Calculated properties

Formula  Symmetry  System  Functional  Remark  Result  measured
wurtzite-derived ZnSiN2  -  Ga substituting for Si (Ga_Si), substituted fraction x = 1/8  DFT (PBE)  -  unit-cell edge length a 5.325 Å; lattice parameter b 6.333 Å; lattice parameter c 5.096 Å; average distance from the impurity site to the 4 nearest atoms 1.928 Å; lattice volume change on a per-atom basis 1.793 %  -
ordered W0.5Mo0.5O3  P4/n  -  DFT (PBE)  -  unit-cell edge length a 5.278 Å; lattice parameter c 8.156 Å  -
lonsdaleite Si  -  -  DFT (PBEsol)  -  unit-cell edge length a 3.825 Å; lattice parameter c 6.325 Å; mass per unit volume 2.328 g/cm^3; ⟨dNN⟩ 2.348 Å; shortest distance between non-H atoms 2.348 Å  a = 3.8, c = 6.28 Å (δ-Si, α-La type, decompressed from β-Si); Si (α): density 2.33 g/cm³ (298 K)
anti-NiAs-type NbN  -  -  DFT (PBE)  -  unit-cell edge length a 2.976 Å; lattice parameter c 5.553 Å; mass per unit volume 8.335 g/cm^3; ⟨dNN⟩ 2.209 Å; minimum distance between any two atoms 2.209 Å  a = 2.97, c = 5.55 Å (δ'); NbN (cubic, Fm-3m): density 8.47 g/cm³ (298 K)
L10-ordered GaMn  -  Mo substituting for Mn (Mo_Mn), 12.5% Mo doping, +1.5% biaxial strain in the (001) plane  DFT (PBEsol)  -  unit-cell edge length a 2.727 Å; lattice parameter c 3.607 Å; average distance from the impurity site to the 12 nearest atoms 2.695 Å; lattice volume change on a per-atom basis 2.765 %  -
IrTiO4  Cmmm  -  DFT (PBE)  -  unit-cell edge length a 6.465 Å; lattice parameter b 6.512 Å; lattice parameter c 3.082 Å; mass per unit volume 7.783 g/cm^3; ⟨dNN⟩ 1.986 Å; minimum distance between any two atoms 1.982 Å  -
K2PtC2  P-3m1  -  r2SCAN meta-GGA  -  unit-cell edge length a 5.124 Å; lattice parameter c 5.217 Å  a = 5.094, c = 5.227 Å (4 K, neutron powder diffraction)
Cd2HgS2Se  P3m1  -  DFT (PBEsol)  -  unit-cell edge length a 4.192 Å; lattice parameter c 10.26 Å  -
Ta3Nb3As2P4  Cm  Hf substituting for Ta (site 2 of 3), 11.1% Hf  DFT (PBE)  -  unit-cell edge length a 12.07 Å; lattice parameter b 3.375 Å; lattice parameter c 10.20 Å; average distance from the impurity site to the 6 nearest atoms 2.605 Å; lattice volume change on a per-atom basis 0.683 %  -
GaP  -  Ge substituting for P (Ge_P), substituted fraction x = 1/16  DFT (PBE)  -  unit-cell edge length a 5.526 Å; average distance from the impurity site to the 4 nearest atoms 2.431 Å; lattice volume change on a per-atom basis 0.901 %  -
ordered ZnS0.6Se0.4  C2  -  DFT (PBEsol)  -  unit-cell edge length a 12.21 Å; lattice parameter b 5.466 Å; lattice parameter c 8.639 Å; mass per unit volume 4.728 g/cm^3; ⟨dNN⟩ 2.343 Å; angle β between the conventional lattice vectors a and c 135.0 °  -
ordered In0.5Ga0.5Te  Pm  -  DFT (PBEsol)  -  unit-cell edge length a 7.307 Å; lattice parameter b 4.306 Å; lattice parameter c 10.24 Å  -
TiSi  -  (100)-oriented film, ~11 Å thick  DFT (PBEsol)  -  unit-cell edge length a 3.790 Å; lattice parameter b 4.112 Å; ⟨dNN⟩ 2.609 Å; separation of the outermost nuclei along the surface normal 9.091 Å  -
NiSi  -  (001) film, about 11 Å thick  DFT (PBEsol)  -  unit-cell edge length a 3.352 Å; lattice parameter b 5.117 Å; ⟨dNN⟩ 2.260 Å; separation of the outermost nuclei along the surface normal 9.571 Å  -
Sn3Si4Ge7  Cm  As substituting for Ge (site 5 of 7), 14.3% As  DFT (PBEsol)  doubtful: the k-mesh, or the interpolation on it, may be too coarse  unit-cell edge length a 17.51 Å; lattice parameter b 4.191 Å; lattice parameter c 9.958 Å; average distance from the impurity site to the 4 nearest atoms 2.520 Å; lattice volume change on a per-atom basis 0.480 %  -
AlIn2As3  Cm  Pb substituting for Al (Pb_Al), substituted fraction x = 1/5  DFT (PBEsol)  -  unit-cell edge length a 7.354 Å; lattice parameter b 12.76 Å; lattice parameter c 4.250 Å; average distance from the impurity site to the 4 nearest atoms 2.752 Å; lattice volume change on a per-atom basis 3.208 %  -
hexagonal La2O3  -  Ce substituting for La (Ce_La), substituted fraction x = 1/12  DFT (PBEsol)  -  unit-cell edge length a 3.903 Å; lattice parameter c 6.035 Å; average distance from the impurity site to the 7 nearest atoms 2.470 Å; lattice volume change on a per-atom basis -0.504 %  -
orthorhombic CoTe2  Pnnm  -  DFT (PBE)  -  unit-cell edge length a 5.344 Å; lattice parameter b 6.297 Å; lattice parameter c 3.920 Å  a = 5.318, b = 6.319, c = 3.886 Å (single crystal, 293 K, single-crystal X-ray diffraction, on the paper's own axes)
rocksalt ZrN  -  Pb substituting for Zr (Pb_Zr), substituted fraction x = 1/16  DFT (PBEsol)  -  unit-cell edge length a 4.594 Å; average distance from the impurity site to the 6 nearest atoms 2.413 Å; lattice volume change on a per-atom basis 2.596 %  -
SnSSe  C2/m  -  PBE+D3(BJ)  -  unit-cell edge length a 13.46 Å; lattice parameter b 3.752 Å; lattice parameter c 6.481 Å; mass per unit volume 5.279 g/cm^3; ⟨dNN⟩ 2.632 Å; angle β between the conventional lattice vectors a and c 118.0 °  -
Bi2K  I41/amd  Sr substituting for K (Sr_K), 12.5% Sr doping, +3.6% biaxial strain in the (001) plane  DFT (PBEsol)  -  unit-cell edge length a 6.922 Å  -
NaSn2  Fmmm  -  DFT (PBEsol)  -  unit-cell edge length a 4.582 Å; lattice parameter b 5.221 Å; lattice parameter c 13.49 Å; mass per unit volume 5.359 g/cm^3; ⟨dNN⟩ 3.123 Å; minimum distance between any two atoms 3.033 Å  -
chalcopyrite CuInSe2  I-42d  Ti substituting for In, 10% Ti  DFT (PBEsol)  -  unit-cell edge length a 5.739 Å; lattice parameter c 11.60 Å; average distance from the impurity site to the 4 nearest atoms 2.459 Å; lattice volume change on a per-atom basis -0.802 %  -
Mn2CrO6  -  Fe substituting for Cr (Fe_Cr) in a sheet, substituted fraction x = 1/4  DFT (PBE)  -  unit-cell edge length a 5.010 Å; separation of the outermost nuclei along the surface normal 1.923 Å; average distance from the impurity site to the 6 nearest atoms 1.915 Å; ΔA_atom/A_atom -0.369 %  -
SnGeSi  P3m1  Bi substituting for Ge (Bi_Ge) (next to 3 Ge and 1 Si), substituted fraction x = 1/12  r2SCAN meta-GGA  -  unit-cell edge length a 4.216 Å; lattice parameter c 20.48 Å; average distance from the impurity site to the 4 nearest atoms 2.759 Å; lattice volume change on a per-atom basis 2.060 %  -
CoMgGeO4  Imma  -  DFT (PBEsol)  -  unit-cell edge length a 5.871 Å; lattice parameter b 5.880 Å; lattice parameter c 8.334 Å  -
CoFeB  Fmmm  -  DFT (PBEsol)  -  unit-cell edge length a 4.134 Å; lattice parameter b 6.944 Å; lattice parameter c 7.123 Å  -
AlBP2  P3m1  -  r2SCAN meta-GGA  -  unit-cell edge length a 3.508 Å; lattice parameter c 17.93 Å  -
Zn2CdMgO4  Pm  N substituting for O (N_O) (next to 1 Cd, 2 Mg and 1 Zn), substituted fraction x = 1/16  DFT (PBEsol)  -  unit-cell edge length a 5.726 Å; lattice parameter b 3.337 Å; lattice parameter c 5.628 Å; average distance from the impurity site to the 4 nearest atoms 2.051 Å; lattice volume change on a per-atom basis 0.140 %  -
Cd2ZnTe3  Imm2  As substituting for Te (next to 2 Cd and 2 Zn), 6.67% As  DFT (PBEsol)  -  unit-cell edge length a 4.429 Å; lattice parameter b 13.39 Å; lattice parameter c 6.355 Å; average distance from the impurity site to the 4 nearest atoms 2.495 Å; lattice volume change on a per-atom basis -1.792 %  -
AlGaNAs  R3m  Sn substituting for Al (Sn_Al), substituted fraction x = 1/7  DFT (PBEsol)  -  unit-cell edge length a 3.566 Å; lattice parameter c 18.03 Å; average distance from the impurity site to the 3 nearest atoms 2.571 Å; lattice volume change on a per-atom basis 3.345 %  -
In3GaSe2S2  R3m  Cl substituting for Se (next to 3 In), 1 in 8  PBE+D3(BJ)  -  unit-cell edge length a 3.879 Å; lattice parameter c 48.77 Å; average distance from the impurity site to the 3 nearest atoms 2.734 Å; lattice volume change on a per-atom basis 0.045 %  -